Computed values

| Formula | Space group | System | Theory | Remark | Result | measured |
|---|---|---|---|---|---|---|
| strontium zinc aluminum silicide Sr4Zn2AlSi5 | P-6m2 | Ga substitutional on Zn, 1 in 6 | r2SCAN+SOC | doubtful: it includes the strain energy of another functional's geometry | substitution energy -0.35 eV | - |
| Sr-Ga-Al compound SrGa2Al | Pnma | (001) facet, 17.2 Å film | r2SCAN | - | surface energy 0.85 J/m2 | - |
| Mn3Ge | P63/mmc | - | LDA | - | density of states within about 0.4 eV of the Fermi level 1.297 states/eV per atom; spin polarisation near the Fermi level 40.08 %; largest spin moment on one atom 1.215 μB | ordered moment = 2.5 μB (for Mn, roughly, at 100 K, by neutron diffraction, on a powder) |
| La2CuO4 | Cmce | N substituting for O (6-fold site), 1 in 16 | HSE06 | - | density of states within about 0.4 eV of the Fermi level 0.110 states/eV per atom | - |
| TiNb2Si2 | P4/mbm | Ge substituting for Si, 1 in 12 | r2SCAN | - | density of states within about 0.4 eV of the Fermi level 0.334 states/eV per atom | - |
| Sc-Zn-Ga-Al compound ScZnGaAl | Pmmm | neutral missing Sc atom, 32-atom cell, from the pure elements | MACE-MPA-0 (machine-learned potential) | - | formation energy 2.58 eV | - |
| hafnium sulfide HfS2 | - | Te substitutional on S in a sheet, 1 in 24 | HSE06 | - | electron affinity 4.89 eV | - |
| yttrium indium oxide Y3InO | P63/mmc | - | PBEsol | - | density of states within about 0.4 eV of the Fermi level 0.825 states/eV per atom; shear modulus (Hill average) 48.49 GPa; Young's modulus (Hill average) 119.8 GPa; elastic constant C11 142.8 GPa; elastic constant C12 42.88 GPa; elastic constant C13 39.08 GPa | - |
| iron rhodium boride Fe2Rh6B | Fm-3m | (111) facet, 17.9 Å film | HSE06 | doubtful: it includes the strain energy of another functional's geometry | surface energy 2.08 J/m2 | - |
| Mg-La-Au-Ag compound Mg4La2AuAg | Amm2 | (110) facet, 9.9 Å film | r2SCAN | - | work function 3.44 eV | - |
| LaCo4B | P6/mmm | Y substituting for La (18-fold site), 1 in 6 | PBEsol+DMFT | - | largest lasting moment of a d shell in the paramagnet 1.094 μB; largest instantaneous moment of a d shell 1.680 μB | - |
| Ag-Cu-Al compound Ag2CuAl2 | R3m | Ni substitutional on Cu, 1 in 7 | HSE06 | - | density of states within about 0.4 eV of the Fermi level 0.261 states/eV per atom | - |
| Hf-Ir-Cu-Al compound Hf3Ir2CuAl3 | P-62m | - | LDA | doubtful: it includes the strain energy of another functional's geometry | formation energy -0.75 eV/atom | - |
| lanthanum iridium boride LaIr4B4 | P42/n | neutral H in an interstitial position, 36-atom cell | r2SCAN | - | density of states within about 0.4 eV of the Fermi level 0.291 states/eV per atom | - |
| Hf3Co4Ge2Si2 | C2/m | Y substitutional on Hf (6-fold site), 1 in 9 | r2SCAN | - | substitution energy -0.14 eV | - |
| Ti2VO4 | Fdd2 | (100) surface, 4.7 Å film | PBEsol | - | surface energy 1.15 J/m2 | - |